Simulation summary

With DFT-PBE, we obtain for brookite (TiO2) (-1.5% uniaxial strain along [010]) a cell parameter a of 5.208 Å, a cell parameter along the b axis of 9.125 Å, a lattice constant c of 5.532 Å, a mass density of 4.035 g/cm³, a mean nearest-neighbour (NN) spacing of 1.885 Å and a shortest Ti–X distance (X in the first shell) of 1.865 Å. When TiO2 (Pbca) is measured, a = 5.145, b = 9.184, c = 5.447 Å (diffraction, on the paper's own axes). When unstrained TiO2 (brookite, Pbca) is measured, the density is 4.14 g/cm³.

Calculations on MoSi2-type Au2Al [#139] (at 4 GPa) with DFT-PBEsol yield a volume of 15.7 A^3/atom.

Calculations on Cs2RbYCl6 [Fm-3m] with HSE06@PBE yield a computed energy gap of 6.23 eV.

With TPSS, we obtain for rhombohedral LaAlO3 [#167] (+3% biaxial strain in the (11-20) plane) a computed minimum direct band gap of 3.497 eV. As measured, unstrained LaAlO3 (perovskite, R-3c) has a band gap of 5.6 eV.

With MACE-MPA-0 (machine-learned potential), we obtain for TlFeO3 [#167] (-3% biaxial strain in the (10-10) plane) a volume of 12.1 A^3/atom. In experiments on unstrained TlFeO3 (Pnma), the volume is 11.28 Å³/atom (diffraction).

With DFT-PBEsol, we obtain for Si2CGe [#156] a cell parameter a of 3.379 Å, a lattice constant c of 18.05 Å, a mass density of 3.933 g/cm³, a mean nearest-neighbour (NN) spacing of 2.052 Å, a shortest C–X distance (X in the first shell) of 1.893 Å and a maximum first-shell C–neighbour separation r_max of 2.025 Å.

Calculations on GeSi3 [Cmcm] with HSE06@PBE yield a computed energy gap of 1.04 eV.

With PET-OMAD-S+D3(BJ) (machine-learned potential), we obtain for Ga2TeSe [P-3m1] (+2.4% biaxial strain in the (0001) plane) (remark: without LO-TO splitting) a maximum zone-center phonon frequency (no LO-TO splitting) of 286 cm⁻¹.

Calculations on PdNi2 [Immm] with AM05 yield a computed energy gap of 0.00 eV.

Calculations on GaAl3N4 [P3m1] (-0.8% uniaxial strain along [0001]) with DFT-PBEsol yield a cell parameter a of 3.135 Å, a lattice constant c of 10.00 Å, a mass density of 4.032 g/cm³, a mean nearest-neighbour (NN) spacing of 1.898 Å, a shortest Ga–X distance (X in the first shell) of 1.923 Å and a maximum first-shell Ga–neighbour separation r_max of 1.958 Å.

With PBE+D3(BJ), we obtain for Mg3ZnSe4 [Pm-3m] a volume of 19.6 A^3/atom.

With PET-OMat-S (machine-learned potential), we obtain for Ga5AlSb6 [#8] (remark: without LO-TO splitting) a maximum zone-center phonon frequency (no LO-TO splitting) of 304 cm⁻¹.

With PET-OMAD-S (machine-learned potential), we obtain for ZrTa3Si4C8 [#119] a bulk modulus B of 193 GPa.

Calculations on PbCd2S3 [#1] with DFT-PBE (remark: doubtful: the cells may differ in a second way, such as a distortion that only some of them made, so their differences needn't come from the stated change) yield a computed energy gap of 1.82 eV.

With DFT-PBEsol, we obtain for Al2GaAs3 [P3m1] a computed minimum direct band gap of 1.058 eV.

With DFT-PBEsol, we obtain for HfTaCN [#156] a volume of 11.2 A^3/atom.

Calculations on ordered Rb0.5Na0.5HO [#6] (+2% biaxial strain in the (001) plane) with SevenNet-0 (machine-learned potential) yield a volume of 17.7 A^3/atom.

With DFT-PBEsol, we obtain for SnC [#186] (at 16 GPa) a cell parameter a of 3.445 Å, a lattice constant c of 11.27 Å, a mass density of 7.497 g/cm³, a mean nearest-neighbour (NN) spacing of 2.110 Å, a shortest C–X distance (X in the first shell) of 2.109 Å and a maximum first-shell C–neighbour separation r_max of 2.115 Å.

With LAK, we obtain for GeSn4C [P3m1] a volume of 28.3 A^3/atom.

With DFT (LDA), we obtain for CGe2Si5 [R3m] a density of states N(E) averaged over approximately EF ± 0.2 eV of 0.085 states/eV per atom.

Calculations on Hf4PtMg [#12] with DFT-PBE yield a computed energy gap of 0.00 eV.

Calculations on Ti7C3N4 [#107] (+3% biaxial strain in the (001) plane) with WC yield a density of states N(E) averaged over approximately EF ± 0.4 eV of 0.338 states/eV per atom.

With SevenNet-l3i5 (machine-learned potential), we obtain for ordered CuSn0.5Si0.5O2 [#164] a softest optical mode frequency at q = 0 (negative if unstable) of 50.70 cm⁻¹.

With DFT-PBE, we obtain for MnFeCo3Pd3 [#99] a cell parameter a of 3.857 Å, a lattice constant c of 7.127 Å, a mass density of 9.502 g/cm³, a mean nearest-neighbour (NN) spacing of 2.526 Å, a shortest Mn–X distance (X in the first shell) of 2.640 Å and a maximum first-shell Mn–neighbour separation r_max of 2.809 Å.

With DFT-PBE, we obtain for wurtzite AlN (-1% biaxial strain in the (0001) plane) a computed energy gap of 4.26 eV. In the lab, unstrained AlN (wurtzite, P63mc) shows a band gap of 6.1 eV (0 K).

Calculations on cubic SrSnO3 with DFT-PBE yield a volume of 13.8 A^3/atom. Experimentally, SrSnO3 (Pnma) has a volume of 13.13 Å³/atom (diffraction).

With vdW-DF-cx, we obtain for CdZnSnO4 [#51] (+0.8% biaxial strain in the (001) plane) a volume of 13.2 A^3/atom.

Calculations on delta-TiN with PW91 yield a volume of 9.6 A^3/atom. In experiments on TiN (Fm-3m), the volume is 9.51 Å³/atom (diffraction).

With DFT-PBE, we obtain for Hg4TeSe3 [P-43m] (+1% biaxial strain in the (001) plane) an energy difference ΔE with respect to the unstrained lattice of 0.603 meV per atom and a mean biaxial stress (tension positive) of 0.316 GPa.

With DFT (r2SCAN), we obtain for SD-Li2PNO2 (+3% biaxial strain in the (010) plane) an effective mass of electrons of 0.57 m_0.

With DFT-PBEsol, we obtain for Ta5VC4 [#164] a volume of 12.6 A^3/atom.

Calculations on ordered K0.5Li0.5Ta0.5Nb0.5O3 [#146] with SevenNet-l3i5+D3(BJ) (machine-learned potential) yield a bulk modulus B of 73 GPa.